Calculated properties

r2SCAN+D3(BJ) run on orthorhombic SiS2 (Ibam), +1.5% uniaxial strain along [100] finished: calculated VBM–CBM gap = 3.2 eV
DFT (PBEsol) run on Y4Se3O4 (Amm2) finished: min. optical phonon freq. at Γ (imag. as negative) = 40.17 1/cm
optB88-vdW run on Ca1 Se4 Sn3 (No. 221) finished: maximum zone-centre vibrational frequency of the computational cell = 155.1 1/cm
DFT (PBEsol) run on SnZrCl6 (R-3), +0.8% uniaxial strain along [0001] finished: strain energy = 0.116 meV/atom, σ_uniaxial (tensile > 0) = 0.170 GPa
DFT (r2SCAN) run on Zr2CO (Pmma), on the lattice of Zr2CN finished: electron-phonon coupling parameter = 0.444, mean free path of electrons at 300 K = 6.754 nm
hybrid DFT (HSE06) run on In4N3Sb (R3m) finished: N(E) within ~0.2 eV of EF = 0.155 states/eV per atom
rVV10 run on Pt2 S8 Se2 Sn3 (No. 156), -1.5% uniaxial strain along [11-20], other dimensions held (remark: without LO-TO splitting) finished: highest-frequency Γ mode without LO–TO splitting = 336 1/cm
DFT (LDA) run on F2 Se1 Sr2 (No. 139) finished: average electron effective mass = 0.65 m₀
r2SCAN+D3(BJ)+SOC run on Ag1 Pd1 Zn3 (No. 15) finished: calculated VBM–CBM gap = 0.0 eV
DFT (r2SCAN) run on Y2ScRh3Ni3In3 (Imm2), +1% biaxial strain in the (010) plane finished: N(E) within ~0.4 eV of EF = 0.646 states/eV per atom, strain energy = 2.013 meV/atom, average in-plane stress (tensile positive) = 1.824 GPa
DFT (r2SCAN) run on discandium carbide (No. 164), +0.5% biaxial strain in the (0001) plane finished: N(E) within ~0.2 eV of EF = 0.793 states/eV per atom, average Fermi velocity = 2.188 10⁵ m/s, strain energy = 0.735 meV/atom, average in-plane stress (tensile positive) = 1.247 GPa
DD-r2SCANH run on LiZn2AlO4 (I-42m) finished: calculated direct gap Eg,dir = 5.931 eV
DFT (r2SCAN) run on Ni3 Pt1 Sr2 (No. 166), on the lattice of Sr2PtPd3 (remark: without LO-TO splitting) finished: highest-frequency Γ mode without LO–TO splitting = 148 1/cm
GFN1-xTB (tight binding) run on Al2 As2 In3 P3 (No. 44), -2% biaxial strain in the (001) plane finished: min. optical phonon freq. at Γ (imag. as negative) = 19.50 1/cm
BEEF-vdW run on LaAg (Cmcm) finished: calculated VBM–CBM gap = 0.0 eV [expt.: LaAg (Pm-3m): band gap = 0 eV (a metal, no gap)]
DFT (r2SCAN) run on Ag2SiSe2Te (Cmc21) (remark: without LO-TO splitting) finished: highest-frequency Γ mode without LO–TO splitting = 435 1/cm
MACE-MPA-0 (machine-learned potential) run on wolframite-type GaTaO4 (P2/c) finished: min. optical phonon freq. at Γ (imag. as negative) = 106.8 1/cm
hybrid DFT (HSE06) run on C4 Ca3 Fe4 La1 (No. 107), -1.5% biaxial strain in the (100) plane finished: N(E) within ~0.4 eV of EF = 0.348 states/eV per atom, strain energy = 4.612 meV/atom, average in-plane stress (tensile positive) = -3.149 GPa
DFT (r2SCAN) run on Pb9 Si1 Sn2 (No. 156) finished: volume per atom = 39 Å³/atom
Stillinger-Weber (force field) run on Hg3 S3 Se1 Zn1 (No. 6) finished: ΘD (elastic) = 213.3 K
DD-RSH-CAM run on Al1 H1 K1 P1 (No. 186) finished: calculated direct gap Eg,dir = 4.225 eV
DFT (r2SCAN) run on Cl2 Li1 (No. 2) (remark: doubtful) finished: min. optical phonon freq. at Γ (imag. as negative) = 38.66 1/cm, average high-frequency dielectric constant = 2.691, directionally averaged long-wavelength refractive index = 1.640
MACE-MPA-0 (machine-learned potential) run on Y2Mn2CoNiGe4 (C222) finished: min. optical phonon freq. at Γ (imag. as negative) = 54.10 1/cm
DFT (r2SCAN) run on Hf1 Ti1 Zn4 (No. 216), on the lattice of TiNbZn4 finished: average nearest-neighbor distance ⟨dNN⟩ = 2.638 angstrom, mean distance d_avg of the 16 nearest atoms from the Hf site = 2.961 angstrom
PBEsol+D3(BJ) run on Cd1 K1 P1 (No. 194) finished: calculated direct gap Eg,dir = 0.519 eV
HSE03 run on ZrPtZn (Cmcm) (remark: without LO-TO splitting) finished: highest-frequency Γ mode without LO–TO splitting = 217 1/cm
PET-OMat-S (machine-learned potential) run on Co2NiSn2 (R3m) finished: volume per atom = 15 Å³/atom
DD-r2SCANH run on Cl6 Li1 Na2 Rh1 (No. 146), -0.8% uniaxial strain along [0001] finished: calculated VBM–CBM gap = 5.6 eV
r2SCAN-L run on Cu3 Mg2 S4 Te1 (No. 160), -3% uniaxial strain along [0001] finished: N(E) within ~0.2 eV of EF = 0.746 states/eV per atom
DFT (PBEsol) run on Ag2 La1 Sb2 Sr1 (No. 164) finished: min. optical phonon freq. at Γ (imag. as negative) = 54.55 1/cm
DFT (r2SCAN) run on ZrSi2 (Cmcm), -3% biaxial strain in the (001) plane finished: volume per atom = 16 Å³/atom [expt.: unstrained ZrSi2 (Cmcm): volume = 16.71 Å³/atom (diffraction)]
MACE-MPA-0 (machine-learned potential) run on Ac1 K2 La1 O4 (No. 10) finished: E_f = -2.7 eV per atom